Compound & Space group & Case & Functional & Remark & Maximum zone-center phonon frequency (no LO-TO splitting) [1/cm] & experimental value \\
\hline
B2 AgMg & Pm-3m, cubic & - & DFT-r2SCAN & without LO-TO splitting & 205 & - \\
tetragonal Mg$_4$Ba & I4/mmm, tetragonal & - & MACE-MPA-0 (machine-learned potential) & without LO-TO splitting & 214 & - \\
hexagonal MoHfN$_2$ & P-6m2, hexagonal & - & DFT-r2SCAN & without LO-TO splitting & 552 & - \\
alpha-lithium magnesium nitride & F-43m, cubic & - & PET-OMAD-S (machine-learned potential) & without LO-TO splitting & 493 & - \\
TiTaCu2 & P4/mmm & - & PET-OMat-S (machine-learned potential) & without LO-TO splitting & 220 & - \\
tetragonal copper aluminium ditelluride & I-42d, tetragonal & - & PET-OMAD-S (machine-learned potential) & without LO-TO splitting & 311 & - \\
antifluorite dilithium sulfide & - & - & DFT-PBEsol & without LO-TO splitting & 387 & highest zone-centre phonon = 373 cm⁻¹ (powder, Raman spectroscopy) \\
AlB2-type tantalum diboride & P6/mmm, hexagonal & (11-20) biaxial strain, ε = -2% & DFT-r2SCAN & without LO-TO splitting & 868 & - \\
NiAs-type PtSn & P63/mmc & - & PET-MAD-S 1.6 (machine-learned potential) & without LO-TO splitting & 185 & - \\
tetragonal ZrCo$_2$Si$_2$ & I4/mmm, tetragonal & under an applied pressure of 10 GPa & PET-OMAD-S (machine-learned potential) & without LO-TO splitting & 558 & - \\
trigonal BeCdSSe & P3m1, trigonal & - & PET-OMAD-S (machine-learned potential) & without LO-TO splitting & 516 & - \\
rock-salt ZrC & Fm-3m & - & DFT-PBEsol & without LO-TO splitting & 442 & zone-centre TO phonon = 13 THz (zone-centre optical mode, TO and LO not distinguished) \\